Simulation summary

| Crystal | Symmetry | System | measured | Method | Remark | Result |
|---|---|---|---|---|---|---|
| Pb3Au2Ca3(11-21) | P-62m | - | - | r²SCAN | - | r²SCAN adsorption energy E_ads of molecularly adsorbed CH4 -0.17 eV |
| HgCu2GeTeSe3(010) | Cm | - | - | r²SCAN | - | r²SCAN adsorption energy E_ads of molecularly adsorbed H2 -0.08 eV |
| NiAs-type titanium monoantimonide(11-23) | - | - | - | r²SCAN | - | work function 4.32 eV |
| Al3InP4 | P-43m | Ca_In defect | - | the study of a defect (r2SCAN, against HSE06's band edges, with one trapped carrier's self-interaction removed) | - | defect formation energy at mid-gap under the most favorable growth conditions 2.05 eV |
| V15Nb16TeO80 | Cm | - | - | r²SCAN | - | net magnetization 0.00 μB per atom |
| Cu2ZnGeTeS3 | Cm | - | - | DD-RSH-CAM with spin-orbit coupling | - | computed bandgap 1.39 eV |
| Ba24TiNb15O64 | R3m | - | - | r²SCAN | the magnetic order is undecided | net magnetization 0.01 μB per atom |
| Rh5Cr3 | Amm2 | - | - | r²SCAN | - | volume 13.5 Å^3/atom |
| Ti2ScN3 | P-3m1 | - | - | GGA-PBEsol | - | shear modulus 189 GPa; Young modulus 461 GPa |
| CdSb2O4 | P42/mbc | - | - | r²SCAN | - | formation energy per atom -1.37 eV per atom |
| Ti5Te4(110) | I4/m | - | - | r²SCAN | - | r²SCAN adsorption energy E_ads of molecularly adsorbed NH3 -1.07 eV |
| InMg | Pm | NM calculation | InMg (P4/mmm): volume = 23.03 Å³/atom (diffraction) | r²SCAN | - | volume 22.8 Å^3/atom |
| ScSnO2 | R-3m | (01-18) surface | - | r²SCAN | - | r²SCAN adsorption energy E_ads of molecularly adsorbed H2 -0.11 eV |
| In2Cu2Te3S | C2 | Al_i defect | - | r2SCAN+rVV10, against HSE06's band edges | - | depth of the deepest CTL from the closest band edge 0.10 eV |
| PmAg3Te3 | R-3 | - | - | r2SCAN+rVV10 | - | ρ 7.28 g cm⁻³; E_compound − E_competing phases 8 meV atom⁻¹ |
| Ru4Al3B2 | P4/mmm | (100) surface | - | r²SCAN | on (100), O next to Al, H to Ru | r2SCAN H2O* dissociation barrier 0.83 eV; kinetic barrier to dissociative adsorption of H2O gas with the r2SCAN meta-GGA 0.07 eV; r2SCAN saddle-point energy for H2O dissociation 0.068 eV |